Er2AlTe (erbium aluminum telluride) (#63)
functional: r²SCAN
average volume per atom: 26.2 Å³ per atom

PaVO5 (protactinium vanadium oxide) (#15)
functional: HSE06
theoretical E_g^dir: 4.47 eV

Rb3CuO2 (rubidium copper oxide) (#14)
functional: r²SCAN
B_0: 29 GPa

Pt-Be-Cd compound Pt5Be4Cd (#123)
functional: LDA
magnetization M: 0.00 μ_B/atom

Sc-Ag-Zn compound Sc4AgZn3 (#166), (01-12) face
functional: r²SCAN
surface formation energy: 1.52 J m-2

Ba2Sb2O7 (#74)
functional: r²SCAN+rVV10
ρ: 6.48 g/cm^3
energy above the convex hull of competing phases: 2 meV atom⁻¹
atomisation energy per atom: 5.04 eV atom⁻¹

Hg7Cd24TaTe32 (mercury cadmium tantalum telluride) (#111)
functional: r²SCAN+rVV10
enthalpy of formation: -0.39 eV atom⁻¹

YCo2Ge2 (I4/mmm), (001) surface
functional: r²SCAN
adsorption energy of intact H2 (r²SCAN): -0.14 eV

Pd5Al2Si (palladium aluminum silicide) (#55)
functional: LDA
B_0: 193 GPa

Mn16Rh15GaSi16 (manganese rhodium gallium silicide) (#8)
functional: PBEsol
average volume per atom: 13.2 Å³ per atom

Ba3Al3N5 (barium aluminum nitride) (#2)
functional: derived from HSE06, and from the study of self-trapping (r²SCAN, with the carrier's self-interaction removed), with any spin-orbit correction
theoretical band gap (including any spin-orbit correction) minus the self-trapped hole level depth: 1.78 eV

Mn-Fe-Al compound MnFeAl (#47)
functional: r²SCAN
B_0: 117 GPa

Gd-Hg compound Gd3Hg5 (#63), (111) face
functional: r²SCAN
remark: on (111), with the saddle 0.04 eV below the gas
r2SCAN activation energy for NH3 dissociation from the gas phase: 0.00 eV

FeVMoO7 (iron vanadium molybdenum oxide) (#2)
functional: r²SCANh
maximum local magnetic moment: 4.00 Bohr magnetons
magnetisation μ_0M: 0.00 T
energy of the lowest non-ferromagnetic order relative to the ferromagnetic state: -5 meV per magnetic atom
observed: ordered moment 4 μB (for Fe, at 4 K, by neutron diffraction)

(10-11)-oriented Sr24Hf5SiO36 surface (#147)
functional: r²SCAN
surface formation energy: 1.00 J m-2

CaFeO(AsO4) (#2)
functional: r²SCAN+U
ρ: 4.29 g/cm^3
energy above the convex hull of competing phases: 12 meV atom⁻¹

La9Ni5O19 (Fmm2)
functional: r²SCAN+U
enthalpy of formation: -2.90 eV atom⁻¹

Ca7GeRu16O48 (Cm), (001) surface
functional: PBEsol
remark: may be polar
surface formation energy: 0.53 J m-2

Ti3GeO8 (C222), (101) surface
functional: band alignment in G0W0 (on r²SCAN's bands)
G0W0 ionization potential of the most stable surface: 8.39 eV
EA (G0W0, most stable surface): 4.20 eV

TiFeCoAl (F-43m), (110) surface
functional: HSE06, as a correction to r²SCAN+rVV10
IP_HSE06: 4.83 eV
electron affinity (EA) from the HSE06 hybrid functional: 3.38 eV

KCd2Ge2 (potassium cadmium germanide) (#139), (103) face
functional: r²SCAN
work function Φ: 3.67 eV

barium metaniobate (#55)
functional: r²SCAN
magnetization M: 0.00 μ_B/atom

Sc3Ru3BP2 (#189)
functional: r²SCAN
elongation of the crystal's equilibrium form: 1
equilibrium crystal shape (ECS) flatness: 1.08
percentage area of the main crystallographic form in the equilibrium habit: 47 %
average surface energy of the equilibrium crystal shape: 2.147 J m-2
ΔE_f (5 nm particle): -0.915 eV atom⁻¹
equilibrium crystal shape (ECS) sphericity Ψ: 0.96

SrMn2P2 (I4/mmm)
functional: r²SCAN
maximum local magnetic moment: 3.63 Bohr magnetons
magnetisation μ_0M: 0.00 T
energy of the lowest non-ferromagnetic order relative to the ferromagnetic state: -465 meV per magnetic atom

Hf2AlN MAX phase (P63/mmc), interstitial O
functional: r²SCAN
O binding energy (one added atom): 4.30 eV
relaxation volume of one O interstitial: 2.3 Å³
change in total magnetic moment of the cell on adding one O atom: 0.00 Bohr magnetons

(210)-oriented magnesium dodecaboride surface (#225)
functional: r²SCAN
remark: perhaps lowered by a distortion
surface formation energy: 2.32 J m-2

Mg8Zn8Si16BiAs31 (P1)
functional: HSEsol
theoretical E_gap: 1.59 eV

Cu2ZnSnTe2Se2 (C2), (100) surface
functional: r²SCAN+rVV10
CBM depth below vacuum (semi-local functional): 4.50 eV
semilocal ionization energy: 4.69 eV

Pd-Au-Al compound Pd6Au2Al (#136)
functional: r²SCAN
ρ: 12.75 g/cm^3
energy above the convex hull of competing phases: 32 meV atom⁻¹
atomisation energy per atom: 4.21 eV atom⁻¹
density of states at the Fermi level: 0.46 per eV per atom

Cu4CdGe2S7 (#9)
functional: r²SCAN
enthalpy of formation: -0.46 eV atom⁻¹

AlGeTe3 (R-3)
functional: derived from a search for surface states (r²SCAN)
surface-to-bulk band gap ratio (semilocal DFT): 100 %

LiCuZrTe3 (C2/m)
functional: r²SCAN
average volume per atom: 26.9 Å³ per atom